L12 Ni<sub>3</sub>Fe (Pm-3m, cubic); DFT-LDA; average DOS within approximately ±0.2 eV of the Fermi level 0.803 states/eV per atom; average Fermi velocity 2.747 10⁵ m/s; spin polarization near the Fermi level -59.36 %; largest local magnetic moment (spin contribution) 2.788 Bohr magnetons; vs experimental value: ordered moment 2.97 μB (for Fe, neutron diffraction)
Li2OsFeN6 (R-3), at 4 GPa; r2SCAN+rVV10; average DOS within approximately ±0.2 eV of the Fermi level 0.372 states/eV per atom; spin polarization near the Fermi level -53.26 %; largest local magnetic moment (spin contribution) 2.131 Bohr magnetons
NbO2 (I41/amd), +3% biaxial strain in the (001) plane, other dimensions held; WC; average DOS within approximately ±0.2 eV of the Fermi level 0.322 states/eV per atom
HfTi<sub>2</sub>N<sub>3</sub> (I4/mmm, tetragonal); WC; average DOS within approximately ±0.2 eV of the Fermi level 0.364 states/eV per atom
HoP (Fm-3m, cubic); GGA-PBE (remark: not the ground state); average DOS within approximately ±0.2 eV of the Fermi level 8.264 states/eV per atom; average Fermi velocity 0.297 10⁵ m/s; spin polarization near the Fermi level -97.56 %; largest local magnetic moment (spin contribution) 3.787 Bohr magnetons; vs experimental value: ordered moment 8.8 μB (NaCl type, for Ho, low temperature, neutron diffraction)
HfPtSe<sub>2</sub>Te<sub>2</sub> (P2/m, monoclinic), under 3 GPa; r²SCAN; average DOS within approximately ±0.2 eV of the Fermi level 0.195 states/eV per atom
Ta<sub>2</sub>NbCN<sub>2</sub> (Pm, monoclinic); GGA-PBE; average DOS within approximately ±0.2 eV of the Fermi level 0.225 states/eV per atom
WTiS3Se (P3m1), at 6 GPa; DFT-LDA; average DOS within approximately ±0.2 eV of the Fermi level 0.300 states/eV per atom